Simulation summary

r2SCAN gives Zr₄HfCN₄ (R3m) an average volume per atom of 12.2 Å^3/atom.
rSCAN predicts that BaLu₂Ta (P6̄m2) has a mean density of states in a window of roughly ±0.2 eV centred on EF of 1.219 states/eV per atom and a mean Fermi velocity ⟨vF⟩ of 2.894 10⁵ m/s.
MACE-MPA-0 (machine-learned potential) gives LaAuAl₃ (I4mm) (at 1.5 GPa) (remark: without LO-TO splitting) an ω_max(Γ) of 340 cm⁻¹.
PBEsol predicts that Ag₅CuSn₂ (Pm) has an E_f of -0.02 eV per atom.
PBE predicts that stannite copper manganese tin sulfide (I4̄2m) (-0.75% biaxial strain in the (100) plane) has a magnetic moment of 0.61 μB/atom. In the lab, unstrained Cu2MnSnS4 (I-42m) shows a saturation moment per atom of 0.5875 μB (in a saturating field, 1.4 K, vibrating-sample magnetometry).
PET-OMat-S (machine-learned potential) predicts that K3Au3Bi2 (P-6m2) has an average volume per atom of 31.6 Å^3/atom.
PBEsol predicts that K2TaCl6 (Fm-3m) (at 0.5 GPa) has a mean density of states in a window of roughly ±0.2 eV centred on EF of 0.756 states/eV per atom.
PBE predicts that Hf₃TiW₈ (R3m) (+1.6% uniaxial strain along [0001]) has a mean lateral strain ε_lat of -0.458 %.